First-principles data

Experimentally, BFe2O12P3 (P63/m) has a volume of 11.52 Å³/atom (293 K, diffraction). rev-vdW-DF2 gives BFe2O12P3 [P63/m] a volume of 11.6 Å³ per atom.

When FeNi3 (Pm-3m) is measured, the C11 is 246 GPa (298 K) and the C12 is 148 GPa (298 K). OFR2 predicts that L12 FeNi3 has an isotropic shear modulus of 107 GPa, an isotropic Young's modulus of 277 GPa, an isotropic Poisson's ratio of 0.298, an elastic constant C11 of 320 GPa, an elastic constant C12 of 183 GPa and an elastic constant C13 of 183 GPa.

evGW0 predicts that gamma-Ge3N4 [Fd-3m] (on the r2SCAN structure) has a calculated least direct gap of 3.77 eV.

Experiment gives F6GdK3 (P21/c) a = 6.376, b = 6.592 Å (single crystal, single-crystal X-ray diffraction, on the paper's own axes). PBEsol gives F6GdK3 [P21/c] a lattice constant a of 6.323 Å, a lattice constant b of 6.579 Å, a lattice constant c of 10.918 Å and a cell angle β of 124.18 degrees.

When KNbO3 (P4mm) is measured, the volume is 12.98 Å³/atom (diffraction). BLYP predicts that KNbO3 [Pm-3m] has a volume of 13.4 Å³ per atom.

In experiments on FeO3Yb (Pnma), the optical gap is 2.1 eV (orthorhombic). B3LYP gives orthoferrite FeO3Yb a calculated least direct gap of 3.26 eV.

When LaPt2 (Fd-3m) is measured, the volume is 19.43 Å³/atom (diffraction). HSEsol predicts that C15 LaPt2 [Fd-3m] has a volume of 19.3 Å³ per atom.

In the lab, LuNaS2 (R-3m) shows a volume of 21.69 Å³/atom (300 K, diffraction). PBEsol gives LuNaS2 [R-3m] a volume of 21.1 Å³ per atom.